Simulation summary

Rh2Y2Mg [#71], at 6 GPa by r²SCAN => longest distance from Rh to its first shell of neighbours 3.149 Å, change in volume -5.398 %
CrV3Zr4Ge4 [#12] by r²SCAN+rVV10 (remark: doubtful: the cell and its end members may not have kept one structure) => energy of mixing from ZrVGe and ZrCrGe in the I4/mmm structure -12.76 meV/atom
Hg4MgS3Te2 [#119] by PET-OMat-S (machine-learned potential) => elastic constant C44 18.59 GPa, Poisson's ratio (Hill average) 0.352, longitudinal speed of sound in a polycrystal 3.063 km/s, transverse speed of sound in a polycrystal 1.463 km/s, elastic Debye temperature 157.3 K
ZnCdMgO3 [#156], at 5 GPa by r²SCAN => lattice constant a 3.268 Å, lattice constant c 8.282 Å, density 5.421 g/cm³, mean distance to the nearest neighbour 1.974 Å, shortest distance from Cd to its first shell of neighbours 2.146 Å, longest distance from Cd to its first shell of neighbours 2.174 Å
Ti3TaC2N2 [#139] by HISS => calculated band gap 0.00 eV
Hg3Sb2Br2 [#2] by PBEsol+D3(BJ)+SOC (remark: doubtful: the gap is so narrow that the bands may be crossed or inverted) => calculated band gap 0.06 eV
LiAg3TiSe4 [P-43m] by DD-RSH-CAM => calculated band gap 2.72 eV
AlZnScO4 [#160] by GGA-PBEsol (remark: without LO-TO splitting) => highest zone-center phonon 695 cm⁻¹
MgZr3 [P-6m2] by MS-PBEl => density of states within about 0.2 eV of the Fermi level 0.880 states/eV per atom, mean Fermi velocity 3.239 10⁵ m/s
Nb2CaO6 [#12], -0.5% biaxial strain in the (001) plane by GGA-PBEsol => volume 13.6 Å³ per atom; vs experiment: unstrained Nb2CaO6 (Pbcn): volume 12.41 Å³/atom (diffraction)
cubic diamond (C), +1.2% uniaxial strain along [111] by r²SCAN => volume 5.7 Å³ per atom; vs experiment: unstrained C (Fd-3m): volume 5.67 Å³/atom (293 K, diffraction)
SnGaYAg [#47], on the lattice of MgYGaSn by HSE => calculated band gap 0.00 eV
Li2YScS4 [P2/m] by GGA-PBEsol => bulk modulus 56 GPa
ZnHg4Se2Te3 [#44], +4.5% shear strain between [001] and [010] by Stillinger-Weber (force field) (remark: without LO-TO splitting) => highest zone-center phonon 288 cm⁻¹
AuTlI2 [#12], -1% uniaxial strain along [001] by r²SCAN (remark: doubtful: two programs disagree under PBEsol) => lattice constant a 9.755 Å
CoZr5 [#123] by EAM (force field) (remark: without LO-TO splitting) => highest zone-center phonon 211 cm⁻¹
TiNb2Ir9 [P-3m1] by PET-OMAD-S (machine-learned potential) => volume 14.4 Å³ per atom
SrS2 [#71], on the lattice of BaS2 by DFT-LDA (remark: without LO-TO splitting) => highest zone-center phonon 436 cm⁻¹; vs experiment: SrS2 (C2/c): highest zone-centre phonon 474 cm⁻¹ (nanostructure, Raman)
PtNb2 [#140] by HSE12 => elastic constant C33 478.0 GPa, elastic constant C44 115.8 GPa, Poisson's ratio (Hill average) 0.299, longitudinal speed of sound in a polycrystal 5.654 km/s, transverse speed of sound in a polycrystal 3.028 km/s, elastic Debye temperature 388.1 K
CuCo2MnN [#123] by GGA-PBEsol => density of states within about 0.2 eV of the Fermi level 0.961 states/eV per atom, spin polarisation near the Fermi level -16.38 %, shear modulus (Hill average) 93.51 GPa, Young's modulus (Hill average) 243.7 GPa, elastic constant C11 400.6 GPa, elastic constant C12 136.9 GPa
Pt2Ta5Zr [#115], on the lattice of TiTa5Pt2 by GGA-PBEsol => resistivity from phonons at 300 K (in the basal plane) 117.9 μΩ cm, resistivity from phonons at 300 K (along c) 70.48 μΩ cm, electron-phonon coupling constant λ 0.745, electrons' mean free path at 300 K 3.515 nm
Hf2ZrSe4Te2 [P3m1] by mBEEF => density of states within about 0.2 eV of the Fermi level 0.147 states/eV per atom
LaRbSe2 [#166] by WC => calculated smallest direct gap 2.477 eV
LiFeO3 [R-3] by LDA+U (remark: doubtful) => electron effective mass 4.54 electron masses
AgNiSc2 [#123] by AM05 => density of states within about 0.2 eV of the Fermi level 0.776 states/eV per atom, mean Fermi velocity 4.388 10⁵ m/s
SnCdLi2Se2Te2 [#5], on the lattice of Li2CdGeSe2Te2 by GGA-PBEsol (remark: doubtful) => static dielectric constant 10.9
LuY2LaO6 [#156], -0.5% biaxial strain in the (0001) plane by r²SCAN => calculated band gap 4.37 eV
Zr2CTe [P63/mmc] by GGA-PBEsol (remark: without LO-TO splitting) => highest zone-center phonon 532 cm⁻¹
BiZnSrNa [#216] by rev-vdW-DF2 (remark: doubtful: the gap is so narrow that the bands may be inverted) => hole mass (harmonic mean over directions) 0.246 m_e
Bi2Ru3Ti2 [#160] by HSE (remark: without LO-TO splitting) => highest zone-center phonon 268 cm⁻¹
AgTlTe [Pnma] by PET-OMAD-S (machine-learned potential) => volume 26.9 Å³ per atom; vs experiment: volume 27.63 Å³/atom (diffraction)
Bi6Ca4O13 [#38], at 20 GPa by HSE => calculated band gap 2.59 eV; vs experiment: Bi6Ca4O13 (Amm2) at ambient pressure: band gap 2.82 eV (powder, diffuse reflectance)